| compound | symmetry | system | experiment | theory | result |
|---|---|---|---|---|---|
| selenium disulfide | C2 | P1 ordered phase, 67% dissimilar pairs | - | HSEsol | calculated band gap 2.11 eV |
| C3K2La2O12Si | Pm | +2.25% biaxial (001) strain at constant perpendicular cell length | - | GGA-PBEsol | calculated smallest valence-to-conduction band gap at the same k-point 3.366 eV |
| zinc silicon nitride | R3m | - | - | GGA-PBE | V/N 10.8 Å3/atom |
| Bi2SSeTe | - | 2D sheet | - | GGA-PBE | lattice parameter along the a axis 4.234 Å; mean nearest-neighbor separation 2.918 Å; distance between the outermost atomic planes 7.180 Å |
| cubic cesium lead bromide | Pm-3m | - | - | TASK | calculated smallest valence-to-conduction band gap at the same k-point 2.961 eV |
| Heusler Co2MnSi | Fm-3m | - | volume = 11.09 Å³/atom (diffraction) | GGA-PBEsol | V/N 10.7 Å3/atom |
| CdS2Zn | P3m1 | (0001) plane strained biaxially by -3% | - | r²SCAN | V/N 21.5 Å3/atom |
| Ba3O9Ti2Zr | Cmm2 | (100) plane strained biaxially by +1.6% | - | r²SCAN | strain energy 5.610 meV per atom; mean in-plane normal stress in the tension-positive convention 4.303 GPa |